First-principles data

Q: What does vdW-DF-cx give for MoSi2-type Ti2Pd (I4/mmm)?
A: The volume is 15.7 Å³/atom.
Measurements on it find a volume of 16.00 Å³/atom (diffraction).

Task: estimate the HSE06 result for Pb4CdTe2Se3 (Cm, No. 8).
Answer: mean electron effective mass 0.23 m_e

Q: What does r²SCAN give for Sr3InO (Pm-3m, No. 221) (remark: doubtful)?
A: The electron-phonon coupling constant λ is 0.524.

Task: estimate the HISS+SOC result for Mg3MoP4 (Pmn21).
Answer: volume 23.5 Å³/atom

Q: What does r²SCAN+rVV10 give for InPtAl5 (P4/mmm, No. 123)?
A: The volume is 17.9 Å³/atom.

Q: What does PET-OMat-S (machine-learned potential) give for NbAs2 (niobium diarsenide) (C2/m, No. 12) (biaxial ε_∥ = -3%, (100) plane)?
A: The lowest optical phonon at the zone centre (negative if imaginary) is 106.8 cm⁻¹.

Q: What does LDA give for Mg2BeHgTe4 (P-42m, No. 111) (remark: doubtful)?
A: The mean electron effective mass is 0.11 m_e.

Q: What does r²SCAN give for Cu3Zr2TiN6 (C2/m, No. 12)?
A: The density of states within about 0.4 eV of the Fermi level is 0.609 states/eV per atom.

Q: What does r²SCAN+D3(BJ)-ATM give for Ca2SiO4 (P21/m)?
A: The formation energy is -3.34 eV/atom.
Experimentally, Ca2SiO4 (β (larnite), P21/c) has a formation enthalpy of -2307 kJ/mol (298 K).

Q: What does PBEsol give for CaGaAlS4 (P4/nbm, No. 125)?
A: The static dielectric constant is 10.8.

Q: What does optB88-vdW give for ordered AlP0.4As0.4Sb0.2 (R3m, No. 160) (remark: without LO-TO splitting)?
A: The highest zone-center phonon frequency is 440 cm-1.

Q: What does PBEsol give for Pb3Se2Te (C2/c)?
A: The formation energy is -0.47 eV/atom.

Q: What does rVV10 give for As2Se3 (arsenic triselenide) (C2/m, No. 12) (uniaxial strain ∥ [010]: -1.5%, transverse dimensions constant)?
A: The energy relative to the unstrained cell is 1.816 meV/atom and the uniaxial stress, positive in tension is -1.575 GPa.

Q: What does r²SCAN give for ordered HgGe0.5Si0.5As2 (I-4, No. 82) (+1% axial strain in the [001] direction)?
A: The mean transverse strain is -0.349 %.

Task: estimate the AM05 result for Hf4PtZn (Cmmm, No. 65).
Answer: density of states within about 0.2 eV of the Fermi level 0.637 states/eV per atom

Task: estimate the r²SCANh result for Sr2ZnO3 (Imm2).
Answer: calculated band gap 2.58 eV

Q: What does PBEsol+D3 give for CaAlGaTe4 (Ama2, No. 40) (remark: doubtful: it includes the strain energy of another functional's geometry)?
A: The formation energy is -0.70 eV/atom.

Q: What does r²SCAN give for Ga5Al2As4Sb3 (R3m, No. 160)?
A: The volume is 25.4 Å³/atom.

Q: What does PET-OMAD-S (machine-learned potential) give for CaAuO2 (C2/m, No. 12)?
A: The bulk modulus is 102 GPa.

Task: estimate the HSE06 result for TiO2 (titanium dioxide) (C2/m, No. 12).
Answer: density 3.808 g/cm³, mean distance to the nearest neighbour 1.902 Å, lattice constant a 5.573 Å, lattice constant b 8.252 Å, lattice constant c 5.217 Å and β of the conventional cell 119.5 °
Measurements on TiO2 (phase not stated) find a density of 4.1 g/cm³.

Q: What does PBEsol give for ZrWSi (Fmmm, No. 69)?
A: The lowest optical phonon at the zone centre (negative if imaginary) is 86.38 cm⁻¹, the electron-phonon coupling constant λ is 0.570 and the electrons' mean free path at 300 K is 3.131 nm.

Task: estimate the HSE06 result for CsCaN3O6 (R3).
Answer: formation energy -1.01 eV/atom

Task: estimate the WC result for Pb2CdSn2S5 (R-3m) (-0.75% biaxial strain in the (0001) plane) (remark: doubtful: the gap is so narrow that the bands may be crossed or inverted).
Answer: calculated smallest direct gap 0.226 eV

Q: What does r²SCAN give for ordered In0.5Al0.5N (P3m1, No. 156) (remark: doubtful: two programs disagree under PBEsol)?
A: The lattice thermal conductivity along the c axis at 300 K is 76.63 W/(m K).

Q: What does mTASK give for GeSnO3 (R-3c)?
A: The mean electron effective mass is 0.77 m_e.

Task: estimate the r²SCAN+SOC result for RaGa2H6 (R3m, No. 160).
Answer: formation energy -0.15 eV/atom

Task: estimate the HSE06 result for MnP-type nickel monosilicide (-2% axial strain in the [001] direction).
Answer: calculated band gap 0.00 eV
In experiments on unstrained NiSi (Pnma), the band gap is 0 eV (metallic, no gap).

Q: What does OFR2 give for CsRb2ReO4 (I-4, No. 82) (biaxial ε_∥ = +0.8%, (001) plane)?
A: The energy relative to the unstrained cell is 0.478 meV/atom and the mean in-plane stress, positive in tension is 0.484 GPa.

Q: What does AM05 give for Pb3S2Br2 (C2/m, No. 12)?
A: The mean electron effective mass is 0.31 m_e.

Task: estimate the HSE06 result for niobium germanium carbide MAX phase (remark: doubtful: it includes the strain energy of another functional's geometry).
Answer: formation energy -0.67 eV/atom

Task: estimate the r²SCAN result for InNi2Si2 (I4/mmm, No. 139).
Answer: volume 14.7 Å³/atom

Task: estimate the r²SCAN+rVV10 result for HfWSe2Te2 (P-6m2, No. 187).
Answer: bulk modulus 35 GPa